Computed values

When SiO2 (P42/mnm) is measured, the optical gap is 8.75 eV (single crystal, 290 K, optical absorption threshold). Calculations on silicon(IV) oxide [C2, #5] with DD-r2SCANH (remark: doubtful: the differences between the cells may be largely numerical noise or rounding) yield a calculated smallest direct gap of 11.07 eV.
Calculations on niobium(II) sulfide [P-6m2, #187] with GGA-PBEsol yield an elastic constant C33 of 395.5 GPa, an elastic constant C44 of 129.1 GPa, a Poisson's ratio (Hill average) of 0.270, a longitudinal speed of sound in a polycrystal of 7.078 km/s, a transverse speed of sound in a polycrystal of 3.976 km/s and an elastic Debye temperature of 532.4 K.
Calculations on Ga₃Al₄As₇ [I-4m2, #119] with PET-MAD-S 1.6+D3(BJ) (machine-learned potential) yield a lowest optical phonon at the zone centre (negative if imaginary) of 49.16 cm⁻¹, a mean lattice thermal conductivity at 300 K of 32.85 W/(m K), a lattice thermal conductivity across the c axis at 300 K of 38.65 W/(m K) and a mean lattice thermal conductivity at 300 K with a single isotope of each element of 33.23 W/(m K).
Calculations on MgRh₅ [P-62m, #189] with PBEsol+SOC yield a density of states within about 0.2 eV of the Fermi level of 1.227 states/eV per atom.
Calculations on NiGaO3 [P63/mmc] with GGA-PBEsol yield a magnetic moment of 0.20 μB per atom.
With LDA, we obtain for SnTiGe₂Te₂ [P4mm, #99] (-1.2% uniaxial deformation along [001]) a lowest optical phonon at the zone centre (negative if imaginary) of 35.85 cm⁻¹.
With GGA-PBEsol, we obtain for barium monosilicide [Pnma, #62] a density of states within about 0.4 eV of the Fermi level of 0.464 states/eV per atom.
Calculations on InYO₂ [R-3m, #166] with GGA-PBEsol yield a lowest optical phonon at the zone centre (negative if imaginary) of 51.35 cm⁻¹.
Calculations on Li2TeIBr5 [Cm] (-1% uniaxial strain along [100]) with PET-OMat-S+D3(BJ) (machine-learned potential) yield an energy relative to the unstrained cell of 0.325 meV/atom and a uniaxial stress, positive in tension of -0.353 GPa.
With HSE06, we obtain for Al₃PAs₂ [I-4m2, #119] (under biaxial strain of +0.8% in the (110) plane) a volume of 22.2 Å³ per atom.
Calculations on Ir2In2B [Immm] (at 4.5 GPa) with HSE06 yield a lowest optical phonon at the zone centre (negative if imaginary) of 84.24 cm⁻¹.
With AM05, we obtain for YPd2Sn [Fm-3m] (at 7.5 GPa) (remark: without LO-TO splitting) a highest zone-center phonon of 193 cm⁻¹.
Calculations on SrZnHgAl₂ [Cmcm, #63] with PET-OMAD-S (machine-learned potential) yield a volume of 21.4 Å³ per atom.
Calculations on Hf₂TiS₂Se₄ [P3m1, #156] ((0001)-plane biaxial strain: -4.5%, cell clamped out of plane) with HSE06+D3(BJ) yield a calculated band gap of 0.00 eV.
With Stillinger-Weber (force field), we obtain for CdZn4Se2Te3 [R3m] (remark: without LO-TO splitting) a highest zone-center phonon of 306 cm⁻¹.
With PET-OMat-S+D3(BJ) (machine-learned potential), we obtain for ordered Ga₀.₈Al₀.₂P₀.₂As₀.₈ [R3m, #160] (under biaxial strain of -0.75% in the (0001) plane) an energy relative to the unstrained cell of 1.250 meV/atom and a mean in-plane stress, positive in tension of -1.207 GPa.
With r²SCAN, we obtain for magnesium germanium nitride [I-42d, #122] (at 6 GPa) a volume of 11.3 Å³ per atom.
With DD-r2SCANH, we obtain for CrSbF₆ [R-3, #148] (under +4.5% shear between [1-100] and [0001]) (remark: doubtful: the k-points may have missed a band edge, or a crossing of bands) a calculated band gap of 5.87 eV.
Experimentally, unstrained Ni2In3 (P-3m1) has a volume of 17.65 Å³/atom (diffraction). Calculations on Ni₂In₃ [P-3m1, #164] (under biaxial strain of -1% in the (11-20) plane) with PET-OMAD-S (machine-learned potential) yield a volume of 17.2 Å³ per atom.
With r2SCAN+rVV10, we obtain for ordered GeS₁.₅Se₀.₅ [Pm, #6] (using the Hf₂S₃Se cell parameters) a lowest optical phonon at the zone centre (negative if imaginary) of 86.51 cm⁻¹.
With LDA, we obtain for BiSbTe3 [Pmn21] (remark: doubtful: it includes the strain energy of another functional's geometry) a formation energy of -0.09 eV per atom.
Experiment gives CuInSe2 (tetragonal, I-42d) a band gap of 1.01 eV (direct). With r2SCAN0, we obtain for copper indium selenide [P3m1, #156] a calculated smallest direct gap of 0.400 eV.
Calculations on CuAg₄Sn [C2/m, #12] with GGA-PBEsol yield a volume of 16.8 Å³ per atom.
Measurements on AgInTe2 (I-42d) find a volume of 33.02 Å³/atom (diffraction). Calculations on AgInTe2 [P-4m2] with r²SCAN yield a volume of 34.1 Å³ per atom.
With HSE06, we obtain for SnPbSi₂O₈ [Cmmm, #65] (using the SnGeSi₂O₈ cell parameters) a calculated band gap of 4.16 eV.
In experiments on FeB (Pnma), the ordered moment is 1.1 μB (for Fe, 4 K, magnetisation). Calculations on iron monoboride [Cmcm, #63] with HSE06 yield a density of states within about 0.2 eV of the Fermi level of 0.300 states/eV per atom, a spin polarisation near the Fermi level of -15.97 % and a largest spin moment on one atom of 2.825 μB.
Calculations on NaTl₂AlF₆ [Fm-3m, #225] with mBJ yield an electron effective mass of 0.57 electron masses.
With HSE06@PBE, we obtain for ordered MgSi₀.₅Ge₀.₅O₃ [R3, #146] a calculated band gap of 6.54 eV.
With GGA-PBEsol, we obtain for L21 Co₂FeAl (-1.5% uniaxial deformation along [111]) (remark: without LO-TO splitting) a highest zone-center phonon of 380 cm⁻¹.
Calculations on AuS2Cl [C2221] with DD-r2SCANH yield a calculated band gap of 1.80 eV.
Calculations on TiPd₄ [I4/m, #87] (using the CrPd₄ cell parameters) with r²SCAN yield a mean distance to the nearest neighbour of 2.742 Å and a mean distance from the Ti site to its 12 nearest neighbours of 2.754 Å.
Calculations on MgAl₄ [I4/m, #87] with MACE-MPA-0 (machine-learned potential) yield a volume of 17.5 Å³ per atom.